H4K3Rb (Pm-3m, #221) by DFT-PBEsol => bulk elastic modulus 14 GPa
Ir2Sr (Fd-3m, #227) by DFT-PBEsol => bulk elastic modulus 168 GPa [measured: bulk modulus = 148.7 GPa (cubic Laves phase C15 (MgCu2 type))]
Nb by DFT-PBE => bulk elastic modulus 171 GPa [measured: bulk modulus = 171.62 GPa (298 K)]
BGaInN3 (Imm2, #44) by DFT-PBEsol => bulk elastic modulus 206 GPa
MgSSeZn (R3m, #160) by DFT-PBEsol => bulk elastic modulus 60 GPa
delafossite CuO2Sc (R-3m, #166) by PET-OMAD-S (machine-learned potential) => bulk elastic modulus 143 GPa
CuRuTi2 (P4/mmm, #123) by DFT-PBEsol => bulk elastic modulus 183 GPa
TiTaCN (P4/mmm) by DFT-PBEsol => bulk elastic modulus 321 GPa
B2 CoGa (Pm-3m, #221) by DFT (LDA) => bulk elastic modulus 218 GPa
NbRh (P4/mmm) by DFT-PBEsol => bulk elastic modulus 245 GPa
HfN2Nb (P-6m2, #187) by DFT-PBEsol => bulk elastic modulus 292 GPa
Al2AsP (I-42d, #122) by GFN1-xTB (tight binding) => bulk elastic modulus 69 GPa